Calculations on calcium tetrafluoroberyllate (CaBeF4) (space group I41/a) (+5.4% shear strain between [110] and [001]) with HSE06 yield a calculated energy gap of 10.34 eV.

Calculations on L10 NiFe (space group P4/mmm) (+1.5% biaxial strain in the (110) plane, other dimensions held) with vdW-DF2 yield a calculated energy gap of 0.00 eV.

With HSE06, we obtain for LaAuGa6 (space group P4/mmm) a calculated energy gap of 0.00 eV.

Calculations on KCaBiI6 (space group P312) (+1.6% biaxial strain in the (0001) plane) with HSE06 yield a calculated energy gap of 3.65 eV.

With HSE06+D3(BJ), we obtain for GaBP2 (space group R3m) (-1.5% uniaxial strain along [1-100]) a calculated energy gap of 0.88 eV.

Calculations on TaNi2P2 (space group P-3m1) with PBEsol yield a calculated energy gap of 0.00 eV.

With WC, we obtain for Hf2MnRu (space group Fm-3m) (on the lattice of Ta2MnRu) a calculated energy gap of 0.00 eV.

Calculations on M-type lutetium orthotantalate (space group C2/c) (-0.8% biaxial strain in the (001) plane) with HSE06 yield a calculated energy gap of 5.69 eV.

When unstrained ZrO2 (tetragonal, P42/nmc) is measured, the band gap is 5.8 eV. Calculations on ZrO2 (space group P42/nmc) (+3% shear strain between [100] and [001]) with PBEsol yield a calculated energy gap of 4.00 eV.

Calculations on LuHgOS (space group Cmme) with HSE06 yield a calculated energy gap of 0.00 eV.

With HSE06, we obtain for FrYSe2 (space group R-3m) a calculated energy gap of 2.70 eV.

Calculations on La2Ni2GeSi (space group P-6m2) with HSE06 yield a calculated energy gap of 0.00 eV.

With HSE06, we obtain for HfSnO4 (space group Cmmm) a calculated energy gap of 4.11 eV.

Experiment gives PbSbO2Br (alloy, I4/mmm) a band gap of 2.67 eV (UV/Vis diffuse reflectance). Calculations on PbSbO2Br (space group I4mm) with PBEsol yield a calculated energy gap of 1.34 eV.

Calculations on W2Nb (space group Cmcm) (+1.2% biaxial strain in the (100) plane) with r²SCAN yield a calculated energy gap of 0.00 eV.

Experiment gives unstrained BaTiO3 (perovskite, P4mm) a band gap of 3.22 eV. With GLLB-SC, we obtain for rhombohedral barium titanium oxide (space group R3m) (+1% biaxial strain in the (10-10) plane) a calculated energy gap of 4.31 eV.

With HSE12, we obtain for YAu (space group Cmcm) a calculated energy gap of 0.00 eV.

In experiments on Pb2SnSe3 (alloy, Fm-3m), the band gap is 0.1 eV (film, doped, 2 K, infrared Landau-level magneto-spectroscopy). Calculations on Pb2SnSe3 (space group Immm) with HSE06 yield a calculated energy gap of 0.33 eV.

Calculations on Mg2ZnCd3Se4Te2 (space group P1) with HSE06 yield a calculated energy gap of 2.09 eV.

With HISS, we obtain for Ti3Mo3C4N2 (space group P4mm) (on the lattice of Ti3Ta3C4N2) a calculated energy gap of 0.00 eV.

Calculations on Y3Zr3SbAs5 (space group Cm) with HSE12 yield a calculated energy gap of 0.00 eV.

Calculations on MgTlF3 fluoroperovskite with M06-SX yield a calculated energy gap of 5.40 eV.

Calculations on Nb2Co (space group Fmmm) with optB88-vdW yield a calculated energy gap of 0.00 eV.

With HSE06, we obtain for BaSrW2O8 (space group I-4) a calculated energy gap of 6.24 eV.